First-principles data

Sr4Au4Bi3Sb in P-43m; PBEsol (remark: doubtful); mean density of states in a window of roughly ±0.4 eV centred on EF 0.140 states/eV per atom
RhPtZnSn intermetallic in Pmmm; MS0; mean density of states in a window of roughly ±0.2 eV centred on EF 0.240 states/eV per atom
ordered Hf0.5Ti1.5SiC3 in P3m1, -0.75% biaxial strain in the (0001) plane; r2SCAN (remark: without LO-TO splitting); top zone-centre optical mode 815 cm-1
magnesium zinc telluride MgZn5Te6 in P3m1; PBEsol; harmonic mean of the directional hole effective masses 0.248 m_0; Voigt–Reuss–Hill shear modulus 20.28 GPa; VRH Young's modulus 53.19 GPa; elastic constant C11 76.45 GPa; elastic constant C12 34.95 GPa
Rb2BiSbO4 in C2, +1.5% uniaxial strain along [100]; RS-DDH+SOC; calculated lowest direct band-gap energy E_dir 3.806 eV
tin zinc selenide SnZnSe2 in R3m, at 4 GPa; rVV10; lowest zone-center optical phonon frequency (negative if imaginary) 36.84 cm-1
ordered Mg0.5Cd0.5S0.5Se0.5 in Pmc21; r2SCAN+D3(BJ); total (electronic + ionic) dielectric constant 7.7
B2 PdLi; PBEsol; volume 12.7 A^3/atom [observed: volume = 13.19 Å³/atom (diffraction)]
silver hafnium phosphide Ag2HfP2 in P-3m1; PET-MAD-S 1.6 (machine-learned potential); bulk modulus B0 109 GPa
Sc2OSeF2 in R-3m; HSE06; formation energy from the elements -3.28 eV atom⁻¹
lithium hexafluorotitanate in P-31m, +2.25% shear strain between [0001] and [1-100]; PBEsol; total (electronic + ionic) dielectric constant 11.7
B2Al4P5As in P3m1; r2SCAN; lowest zone-center optical phonon frequency (negative if imaginary) 62.33 cm-1
ScPb intermetallic in Cmcm; LDA; volume 23.8 A^3/atom
Ag2ZnSiS4 in I-4; HSE06; calculated lowest direct band-gap energy E_dir 2.957 eV; harmonic mean of the directional hole effective masses 0.920 m_0 [observed: Ag2ZnSiS4 (Pc): optical gap = 3.28 eV]
BaSrPdAg intermetallic in Amm2, +2% biaxial strain in the (001) plane; PBEsol; lowest zone-center optical phonon frequency (negative if imaginary) 61.21 cm-1
BaAgInGa2 in Imm2; LAK; mean density of states in a window of roughly ±0.2 eV centred on EF 0.364 states/eV per atom
BaHgGa2Al intermetallic in I-4m2, on the lattice of BaZnGa2Al; PBEsol; calculated VBM–CBM gap 0.00 eV
TaAgAl intermetallic in Imma; EAM (force field) (remark: without LO-TO splitting); top zone-centre optical mode 417 cm-1
WMo8 in I4/mmm, +3.6% biaxial strain in the (100) plane; r2SCAN; mean density of states in a window of roughly ±0.2 eV centred on EF 0.586 states/eV per atom; energy relative to the unstrained structure 66.22 meV/atom; direction-averaged in-plane stress σip (positive for tension) 17.65 GPa
potassium magnesium cadmium phosphide KMg2Cd2P3 in R-3m; PBEsol (remark: doubtful); mean electronic dielectric constant ε∞ 9.107; mean long-wavelength refractive index 3.018
Zr2CoAl8 intermetallic in P4/mmm; MACE-MPA-0 (machine-learned potential); bulk modulus B0 121 GPa
wurtzite gallium monophosphide in P63mc, at 1.5 GPa; r2SCAN; cell parameter a 3.821 Å; cell length c 6.304 Å; density 4.197 g/cm³; ⟨dNN⟩ 2.345 Å; d_min(Ga–first shell) 2.345 Å; d_max from Ga to its first coordination shell 2.355 Å [observed: GaP (P63mc): a = 3.842, c = 6.335 Å (nanostructure, synchrotron X-ray diffraction); GaP (zinc blende, F-43m) at ambient pressure: density = 4.138 g/cm³]
cesium sodium iridium chloride Cs2NaIrCl6 in Fm-3m; HSE06; calculated VBM–CBM gap 3.11 eV
Na5InO4 in P2/m; r2SCAN (remark: doubtful); harmonic mean of the directional hole effective masses 3.559 m_0